Pd3B (Pnma): theory against experiment

### Volume
| source | value | notes |
|---|---|---|
| PBEsol | 12.41 Å³/atom | calculated |
| PET-MAD-S 1.6 (machine-learned potential) | 12.78 Å³/atom | calculated |
| PBE | 12.97 Å³/atom | calculated |
| r2SCAN | 12.71 Å³/atom | calculated |
| experiment | 12.49 Å³/atom | diffraction |